compound & space group & system & expt. & method & remark & result \\
\hline
Ba2CaWS6 & I4/m & -3% biaxial strain in the (001) plane, other dimensions held & - & HSE06@PBE & doubtful: the step to a band edge, which was taken from another method's bands, may not hold here & calculated E_gap 1.05 eV \\
YSc3As4 & R-3m & - & - & PET-OMAD-S (machine-learned potential) & - & lowest q = 0 optical phonon frequency ν_opt (minus sign if imaginary) 88.74 cm^-1 \\
PtCuSn2 & P-3m1 & +1.6% (0001) biaxial strain & - & PET-OMAD-S (machine-learned potential) & - & V/N 19.6 Å³/atom \\
Zn2CrAs2O9 & P1 & - & - & PBE+U & - & calculated k-mesh bandgap (can be wider than the actual bandgap, values under 0.1 eV given as 0) 0.96 eV \\
TiPtS2Se2 & P2/m & fixed ZrPtS2Se2 cell & - & HSE06 & - & calculated direct band gap 0.949 eV \\
ordered BiSbSe1.5Te1.5 & Pm & -0.5% (001) biaxial strain & - & PBE+D3(BJ) & - & strain energy E_s 0.344 meV per atom; ⟨σ_∥⟩ (tension positive) -0.359 GPa \\
MnVCS & P3m1 & -1.2% biaxial strain in the (0001) plane & - & PBE & - & calculated E_gap 0.00 eV \\
ZrSiO4 & F-43m & fixed GeSiO4 cell & - & PBE & doubtful & direction-averaged hole mass m_h (harmonic mean) 3.234 m_0 \\
ordered In0.75Ga0.25N & P3m1 & +2% (0001) biaxial strain & - & PBE & - & lattice constant a 3.563 angstrom; length of lattice vector c 11.22 angstrom; D_calc 6.328 g/cc; avg. NN distance r_NN 2.116 angstrom; shortest center-to-vertex distance in the N coordination polyhedron 1.956 angstrom; longest N bond length in the first coordination shell 2.209 angstrom \\
MnFeNi6 & P4/mmm & - & - & PBEsol & - & lattice constant a 4.946 angstrom; length of lattice vector c 3.506 angstrom; D_calc 8.965 g/cc; avg. NN distance r_NN 2.460 angstrom \\
K2PtC2 & P-3m1 & - & highest zone-centre phonon = 1840 cm⁻¹ (powder, Raman) & PET-OMat-S (machine-learned potential) & without LO-TO splitting & highest optical phonon frequency at Γ 1826 cm^-1 \\
SiSSe & I212121 & - & - & HSE06@PBE & - & calculated E_gap 3.51 eV \\
BaAl2RuO6 & P21/m & - & - & PBEsol & - & V/N 14.2 Å³/atom \\
BeZnS2 & R-3m & - & - & PBE & - & V/N 14.5 Å³/atom \\
KMgSb & P4/nmm & (110) in-plane biaxial strain of -4.5%, no out-of-plane cell relaxation & - & PBEsol & - & direction-averaged hole mass m_h (harmonic mean) 0.493 m_0 \\
HfZr2Nb2C2N3 & Imm2 & - & - & SCAN & - & electronic density of states near the Fermi level (within about 0.2 eV) 0.300 states/eV per atom \\
BaNiS2 & P4/nmm & +2% [110] uniaxial strain & - & MS2 & doubtful & electronic density of states near the Fermi level (within about 0.2 eV) 0.337 states/eV per atom \\
TiN & - & - & a = 4.25 Å (B1), density = 5.43 g/cm³ (theoretical density) & r2SCAN & - & lattice constant a 4.240 angstrom; D_calc 5.392 g/cc; avg. NN distance r_NN 2.120 angstrom \\
Cd3In2Ge3C2 & P-6m2 & under 3 GPa pressure & - & r2SCAN & - & lattice constant a 3.849 angstrom; length of lattice vector c 15.57 angstrom; D_calc 6.722 g/cc; avg. NN distance r_NN 2.267 angstrom; mean bond length between the In site and its 3 nearest neighbours 2.778 angstrom \\
Ba2SrTi3O9 & P4/mmm & - & - & HSE06 & - & calculated E_gap 3.14 eV \\
ordered ZnSi0.25Ge0.75N2 & P1 & - & - & r2SCAN & - & longest Si bond length in the first coordination shell 1.780 angstrom \\
In2ScAlO6 & P4/mmm & - & - & PBEsol & - & electronic density of states near the Fermi level (within about 0.2 eV) 0.367 states/eV per atom \\
ordered InAs0.125P0.125Sb0.75 & Imm2 & +0.75% [100] uniaxial strain & - & PBE & - & V/N 34.4 Å³/atom \\
cubic WO3 & - & -0.5% [110] uniaxial strain & unstrained WO3 (P21/c): volume = 13.24 Å³/atom (diffraction) & r2SCAN & - & V/N 13.7 Å³/atom \\